- Sc6Ru4FeCo (space group Pmmm), 1 + 1 superlattice: r2SCAN (remark: doubtful) formation enthalpy -0.4 eV per atom
- YNi2B2C (yttrium nickel borocarbide) (space group I4/mmm): r²SCAN+rVV10 calculated band gap Eg 0.0 eV; vs experiment: band gap = 0 eV (a metal, no gap)
- HfTiPd2Ni2Al2 (space group P-4m2), 1 + 1 superlattice: r2SCAN mass per unit volume 8.773 g cm⁻³, average nearest-neighbour interatomic distance 2.634 Å, a 4.341 Å, c lattice constant 6.133 Å, Hf–neighbour distance averaged over the 8 closest atoms 2.702 Å, Ti–neighbour distance averaged over the 8 closest atoms 2.614 Å
- Ti4Cu3Ni3 (space group Cmmm), 1 + 1 superlattice: HSE06 calculated band gap Eg 0.0 eV
- A15 W3Si: r2SCAN atomic volume 15 A^3/atom
- Pb5SnS6 (space group P4/mmm): optPBE-vdW formation enthalpy -0.7 eV per atom
- La2Ni2Sn2SiGe (space group Amm2), 1 + 1 superlattice: LDA calculated band gap Eg 0.0 eV
- IrRh2Al3 (space group P4/mmm): HSE12s calculated band gap Eg 0.0 eV